crystal  symmetry  case  measured  method  remark  result
ScAg5  C2/m  +2% biaxial strain in the (010) plane, other dimensions held  -  r2SCAN  -  calculated E_g 0.00 eV
monoclinic C4H3BrN2  P21/c  under 2 GPa  -  r2SCAN+D3(BJ)  -  calculated E_g^dir 3.453 eV
tetragonal zirconium tantalum silicide Zr5TaSi4  P4/m  +2.4% equibiaxial strain in (001), other strain components zero  -  BEEF-vdW  -  near-Fermi-level density of states (DOS, window half-width ≈ 0.2 eV) 0.678 states/eV per atom
orthorhombic Sc3SiS2  Immm  (001) biaxial strain, ε = +0.5%  -  r2SCAN+D3(BJ)  -  near-Fermi-level density of states (DOS, window half-width ≈ 0.2 eV) 0.288 states/eV per atom; elastic strain energy 0.595 meV per atom; average in-plane stress (tensile positive) 1.017 GPa
C7H5Br2NO2  P-1  at 3 GPa  -  rVV10  doubtful  CBM effective mass 6.05 m_0
KGeBiI6  P312  -  -  PET-OMat-S+D3(BJ) (machine-learned potential)  -  Voigt–Reuss–Hill shear modulus 3.89 GPa; Hill Young's modulus E_H 10.67 GPa; elastic modulus C11 23.07 GPa; elastic modulus C12 14.18 GPa; elastic modulus C13 9.92 GPa; elastic modulus C33 14.98 GPa
tetragonal iron nickel germanide Fe2Ni9Ge  P4/mmm  -  -  r2SCAN+rVV10  -  cell volume per atom 10.8 Å3/atom
In2Hf2O7  C2/m  -  -  PBEsol  -  median energy of optical transitions 8.248 eV
Sc4PtNi2Al  R-3m  -1% biaxial strain in the (0001) plane  -  r2SCAN+SOC  -  calculated E_g 0.00 eV
trigonal lithium manganese copper oxide Li14MnCuO9  P3  -  -  SevenNet-0 (machine-learned potential)  -  cell volume per atom 9.6 Å3/atom
Pt10CdIn  Cmmm  +1.6% biaxial strain in the (001) plane  -  r2SCAN  -  cell volume per atom 16.0 Å3/atom
monoclinic lanthanum tin germanide La3Sn4Ge2  C2/m  -  -  LDA (VWN)  -  near-Fermi-level density of states (DOS, window half-width ≈ 0.2 eV) 0.565 states/eV per atom
monoclinic Sr2Si3O8  C2/m  -  -  r2SCAN  -  theoretical density 4.363 g/cm3; average nearest-neighbour interatomic distance 1.853 Å; a-axis length 11.67 Å; lattice constant b 5.686 Å; c lattice constant 4.711 Å; cell angle beta (conventional cell) 109.4 °
tetragonal WTa5Al2 intermetallic  P-4m2  -  -  MACE-MPA-0 (machine-learned potential)  -  cell volume per atom 17.0 Å3/atom
rhombohedral tin tantalum zirconium oxide Sn2TaZrO6  R3m  -  -  MACE-MPA-0 (machine-learned potential)  -  bulk modulus 94 GPa
dolomite CaMgC2O6  R-3  -  refractive index = 1.62 (dolomite, at 589 nm, mean of principal indices), size of the birefringence = 0.176 (dolomite, at 589 nm)  r2SCAN  -  lowest zone-center optical phonon frequency (negative if imaginary) 152.3 cm^-1; average ε_∞ 2.656; orientationally averaged refractive index in the long-wavelength limit 1.630; extraordinary minus ordinary refractive index -0.172
tetragonal Ag8In intermetallic  I4/mmm  -  -  PET-OMAD-S (machine-learned potential)  -  Voigt–Reuss–Hill shear modulus 35.94 GPa; Hill Young's modulus E_H 96.96 GPa; elastic modulus C11 161.7 GPa; elastic modulus C12 68.41 GPa; elastic modulus C13 89.91 GPa; elastic modulus C33 141.7 GPa
cubic RhNiAl2 intermetallic  Fm-3m  -  -  r2SCAN  -  formation energy from the elements -0.88 eV atom⁻¹
hexagonal gold copper iron oxide AuCuFe2O4  P-6m2  (0001) biaxial strain, ε = +1.2%  -  r2SCAN  -  ε_zz (z normal to the (0001) plane) -0.641 %
orthorhombic Ir5Ga3 intermetallic  Cmmm  -  -  MACE-MPA-0 (machine-learned potential)  -  cell volume per atom 14.4 Å3/atom
Fe2Pd3Ni3  Pm  -1.5% biaxial strain in the (001) plane  -  EAM (force field)  -  elastic strain energy 3.514 meV per atom; average in-plane stress (tensile positive) -3.232 GPa
orthorhombic ruthenium tungsten oxide RuWO5  Amm2  (100) biaxial strain, ε = +0.75%  -  PBEsol  -  calculated E_g 0.00 eV
Nb2Al  I4/mmm  on the lattice of Nb2In  unstrained Nb2Al (P42/mnm): band gap = 0 eV (a metal, no gap)  HSE06  -  calculated E_g 0.00 eV
rutile stannic oxide  P42/mnm  uniaxial strain ε = -0.8% along [110]  -  HSE06  -  ⟨ε_⊥⟩ 0.111 %
monoclinic AlW5 intermetallic  C2/m  -  -  HSE06  -  Debye temperature from elastic wave velocities 382.3 K
cubic Ni7Mg intermetallic  Fm-3m  +1% equibiaxial strain in (001), other strain components zero  -  PBEsol  -  average nearest-neighbour interatomic distance 2.501 Å; d_min(Ni–first shell) 2.501 Å; maximum distance from Ni to its first-shell neighbors 2.513 Å
hexagonal magnesium nickel palladium germanide Mg4NiPdGe2  P-6m2  -  -  PET-OMat-S (machine-learned potential)  without LO-TO splitting  highest optical phonon frequency at Γ 314 cm^-1
monoclinic Al2Zr2Se3S3  Pm  using the Sc2Zr2Se3S3 cell parameters  -  r2SCAN  -  Debye temperature from elastic wave velocities 297.4 K
monoclinic hafnium lead selenide Hf5PbSe8  C2/m  -  -  LDA  doubtful: it includes the strain energy of another functional's geometry  formation energy from the elements -1.06 eV atom⁻¹
hexagonal vanadium chromium phosphide VCrP  P-62m  using the TiCrP cell parameters  -  PBEsol  -  near-Fermi-level density of states (DOS, window half-width ≈ 0.2 eV) 1.024 states/eV per atom
tetragonal TiAlCo2 intermetallic  P4/mmm  -  TiAlCo2 (Fm-3m): formation enthalpy = -220 kJ/mol, or -0.57 eV/atom (powder, 298 K, high-temperature direct synthesis calorimetry)  PBEsol  -  formation energy from the elements -0.57 eV atom⁻¹
monoclinic gallium sesquisulfide  Cc  -  volume = 21.34 Å³/atom (294 K, diffraction)  HSE06  -  cell volume per atom 22.0 Å3/atom